Calculated properties

compound & symmetry & case & theory & volume per atom [Å³/atom] & measured \\
\hline
Sn2GeSi & Pmm2 & - & r2SCAN & 28 & - \\
AlInWO6 & P312 & - & PBEsol & 11 & - \\
Ta3Pd & Cmmm & - & LDA & 16 & - \\
Ca$_3$CdO$_4$ & Pmmm & -1.5% biaxial strain in the (001) plane & r2SCAN & 13 & - \\
ordered PbS$_{0.5}$Te$_{0.5}$ & R-3m & - & PET-OMAD-S (machine-learned potential) & 29 & - \\
ordered Hf$_{0.25}$Zr$_{0.75}$Au$_2$ & Immm & - & r2SCAN+SOC & 19 & - \\
AlB$_4$N$_3$P$_2$ & R3m & - & PET-OMAD-S (machine-learned potential) & 9 & - \\
PbZn3Te4 & P-43m & - & PBEsol & 32 & - \\
TaMoCN & Pmm2 & - & r2SCAN+SOC & 11 & - \\
Ba$_2$CN$_2$I$_2$ & C2/m & - & PBEsol & 29 & - \\
Sc$_6$IrRu$_3$Tl$_2$ & I4mm & - & SG4 & 18 & - \\
In$_3$AuAs$_4$ & I-42m & - & PBEsol & 27 & - \\
MoSi2-type Zr$_2$Pd & - & - & PBEsol & 19 & volume 19.87 Å³/atom (diffraction) \\
LaIr & P63/mmc & - & PBEsol & 24 & - \\
zinc-blende Sn$_{0.5}$Ge$_{0.5}$ & - & at 1.5 GPa & PET-OMAD-S (machine-learned potential) & 28 & - \\
Nb2CrMn & Fm-3m & -1% uniaxial strain along [001] & LDA & 14 & - \\
MgLuAlO$_4$ & Imma & +1% uniaxial strain along [010] & PET-MAD-S 1.6 (machine-learned potential) & 11 & - \\
BaSi$_6$N$_8$O & Imm2 & -1.2% biaxial strain in the (001) plane & CHGNet 0.3.0 (machine-learned potential) & 12 & - \\
Au$_2$AgGa & I4/mmm & - & WC & 17 & - \\
Pb2HfNbO6 & R3m & - & r2SCAN & 14 & - \\
SrCaAuAg & F-43m & - & PBEsol & 25 & - \\
AlSCl & P3m1 & +1% uniaxial strain along [1-100] & PET-OMAD-S+D3(BJ) (machine-learned potential) & 22 & - \\
ordered PdGe$_{0.5}$Si$_{0.5}$ & Pmc2$_1$ & - & OFR2 & 15 & - \\
CSi5 & Imm2 & - & SCAN+rVV10 & 16 & - \\
L12 Ni$_3$In & - & -2.4% uniaxial strain along [001] & r2SCAN & 13 & - \\
MnB$_4$ (manganese tetraboride) & Pnnm & - & r2SCAN & 7 & MnB4 (C2/m): volume 7.33 Å³/atom (diffraction) \\
YZnAsO & R-3m & - & MACE-MPA-0 (machine-learned potential) & 18 & - \\
Cu$_2$GaBS$_4$ & I-4 & +3% uniaxial strain along [100] & HSE06 & 17 & - \\
In4N2PAs & Cm & - & HSE06 & 21 & - \\
Ca$_2$La$_4$CoNi$_3$ & Cm & +1% biaxial strain in the (001) plane & r2SCAN+SOC & 27 & - \\
Al$_6$Si$_5$ & R-3c & - & r2SCAN & 19 & - \\
CaIr$_2$SiGe & I4mm & - & WC & 17 & - \\